DFT results

beta-gallium(III) selenide in Cc, (010) surface, 12.0 Å slab by HSE06@PBE → calculated band gap 2.1 eV [lab value: bulk Ga2Se3 (β, Cc): band gap = 2.04 eV (77 K, indirect, electroabsorption)]
SnSb₂Se₂Te₂ in R3m by HSE06 (remark: doubtful: the gap is so narrow that the bands may be crossed or inverted) → calculated band gap 0.1 eV
BiSb₃Se₃Te₃ in Cm by PBE+D3 → calculated band gap 0.2 eV
Nb₂Ta₂HfC₅ in Imm2, (010) surface, 9.0 Å slab by PBEsol → calculated band gap 0.0 eV
KO₃Br in R3m, (112̄0) surface, 8.9 Å slab by HSEsol → calculated band gap 5.7 eV
GaInSb₂ in P3m1, (112̄0) surface, 4.5 Å slab by PBE+D3(BJ) → calculated band gap 1.4 eV [lab value: bulk Ga0.5In0.5Sb (alloy, F-43m): band gap = 0.34 eV]
wurtzite zinc oxide, (101̄0) surface, 11.4 Å slab by HSE06@PBE → calculated band gap 2.5 eV [lab value: bulk ZnO (P63mc): band gap = 3.4 eV]
hcp titanium, (101̄0) surface, 10.2 Å slab by PBE → calculated band gap 0.0 eV [lab value: bulk Ti (P63/mmc): band gap = 0 eV (a metal, no gap)]
Bi₂Sb₂S₃Te₃ in Cm, (010) surface, 4.1 Å slab by PBE → calculated band gap 1.5 eV
BN (boron nitride), isolated sheet by PBE+D3 → calculated band gap 4.5 eV
zircon-type hafnium silicate by PBEsol → calculated band gap 5.4 eV [lab value: HfSiO4 (amorphous): band gap = 6.0 eV]
SnSi3O8 in C2 by HSE06@PBE → calculated band gap 5.5 eV
InGaZnO₄ (IGZO) in R3m, (112̄0) surface, 8.4 Å slab by r²SCAN (remark: doubtful: the cell's symmetry or starting geometry may have kept it from a lower structure) → calculated band gap 1.9 eV [lab value: bulk InGaZnO4 (R-3m): band gap = 3.5 eV (single crystal)]
AlTaO₄ (aluminum tantalate) in Pbcn, (010) surface, 5.6 Å slab by PBE0@PBE → calculated band gap 7.1 eV
CuAuHf₄ in C2/m, (100) surface, 22.9 Å slab by PBE → calculated band gap 0.0 eV
CdCl2 in R-3m, sheet, 1 layer by HSE06@PBE → calculated band gap 5.3 eV [lab value: bulk CdCl2 (R-3m): band gap = 6.4 eV (single crystal, near-normal-incidence reflectance)]
WSTe in R3m, isolated sheet, thickness of 4 layers by vdW-DF → calculated band gap 0.0 eV
Mg3ZnO4 in Pm by HSE06@PBE → calculated band gap 4.4 eV
1T-tin diselenide by PBE+D3(BJ) → calculated band gap 0.3 eV [lab value: band gap = 1.02 eV]
HfTiSi2 in P21/m, (110) surface, 9.0 Å film by PBE → calculated band gap 0.0 eV
Bi₃SbSe₃Te₃ in Pm by PBEsol+D3(BJ) → calculated band gap 0.0 eV
alpha-ZrSi in Pnma, (010) surface, 3.8 Å film by PBE → calculated band gap 0.0 eV [lab value: bulk ZrSi (B27, Pnma): band gap = 0 eV (metallic, no gap)]
Li₄Br₃Cl in Pm3̄m by GW (G₀W₀@PBE) → calculated band gap 7.4 eV
LiFe6Ge4 in R-3m, (0001) surface, 19.2 Å film by PBEsol → calculated band gap 0.0 eV
AlBN₂ in P3m1, (112̄0) surface, 8.6 Å slab by HSE06@PBE → calculated band gap 3.9 eV
CaMgCl₄ in P2/m by LDA → calculated band gap 4.6 eV
Mg4AsBrCl4 in Amm2 by r²SCAN → calculated band gap 3.0 eV
Ti₂ZrHfN₄ in I4/mmm by PBE → calculated band gap 0.0 eV
alpha-LiSiNO, (100) surface, 10.4 Å slab by HSE06@PBE → calculated band gap 5.1 eV
Ge₄Te₃Se, isolated sheet by PBEsol → calculated band gap 0.8 eV
Sn₂Ge₂SSe₃ in Pm, isolated sheet, 1-layer by HSE06@PBE → calculated band gap 1.2 eV
GaS in R3m, sheet, 3 layers by PBE+D3(BJ) → calculated band gap 1.9 eV [lab value: GaS (3-layer polytype, R3m): band gap = 2.53 eV (nanostructure, optical)]